First-principles data

Task: estimate the HSE06 result for a neutral O self-interstitial in SnGeO4 in Cmmm, #65 (24-atom cell).
Answer: theoretical largest energy gap near the Fermi level 2.647 eV and theoretical HOMO-LUMO energy gap ΔEHL 2.647 eV

Task: estimate the GGA-PBEsol result for a neutral Zn self-interstitial in AlZnScO4 in R3m, #160 (28-atom cell).
Answer: theoretical largest energy gap near the Fermi level 2.014 eV and theoretical HOMO-LUMO energy gap ΔEHL 1.269 eV

As measured, undoped BN (P-6m2) has an optical gap of 6.04 eV (deep-UV cryogenic micro-photoluminescence of the exciton).
Q: What does rVV10 give for C substituting for N (site 1 of 2) in BN in P-6m2 (5.56% C)?
A: The theoretical largest energy gap near the Fermi level is 3.037 eV and the theoretical HOMO-LUMO energy gap ΔEHL is 0.480 eV.

Q: What does HSE06@PBE give for Cd3Se2Te in P6_3mc, #186?
A: The theoretical largest energy gap near the Fermi level is 0.826 eV and the theoretical HOMO-LUMO energy gap ΔEHL is 0.826 eV.

Measurements on undoped GaAs (F-43m) find a band gap of 1.43 eV (bulk).
Q: What does GGA-PBE give for Si substituting for As in GaAs (1 in 16)?
A: The theoretical largest energy gap near the Fermi level is 0.230 eV and the theoretical HOMO-LUMO energy gap ΔEHL is 0.000 eV.

Task: estimate the r²SCAN result for Zn substituting for Li in LiRbSe in P4/nmm, #129 (1 in 8).
Answer: theoretical largest energy gap near the Fermi level 2.327 eV and theoretical HOMO-LUMO energy gap ΔEHL 0.000 eV

Task: estimate the rVV10 result for a neutral Te-on-As antisite in Ge2As2Te5 in P-3m1 (36-atom cell).
Answer: theoretical largest energy gap near the Fermi level 0.295 eV and theoretical HOMO-LUMO energy gap ΔEHL 0.000 eV

Task: estimate the LDA result for a neutral Zn-on-Hf antisite in HfZnCu2S4 in I-4, #82 (32-atom cell).
Answer: theoretical largest energy gap near the Fermi level 1.381 eV and theoretical HOMO-LUMO energy gap ΔEHL 0.000 eV

Task: estimate the PBE0 result for GaInTe2 in P-6m2, #187.
Answer: theoretical largest energy gap near the Fermi level 1.493 eV and theoretical HOMO-LUMO energy gap ΔEHL 1.493 eV

Experimentally, SiC (R3m) has a band gap of 2.9 eV (15R, indirect).
Q: What does HSE03 give for 15R-SiC?
A: The theoretical largest energy gap near the Fermi level is 2.650 eV and the theoretical HOMO-LUMO energy gap ΔEHL is 2.650 eV.

Q: What does WC give for P substituting for S in NaCrS2 in R-3m (under -3% of biaxial strain in the (0001) plane, 1 in 14)?
A: The theoretical largest energy gap near the Fermi level is 0.394 eV and the theoretical HOMO-LUMO energy gap ΔEHL is 0.000 eV.

Task: estimate the HSE06 result for LiSiNO in Pca21.
Answer: theoretical largest energy gap near the Fermi level 6.895 eV and theoretical HOMO-LUMO energy gap ΔEHL 6.895 eV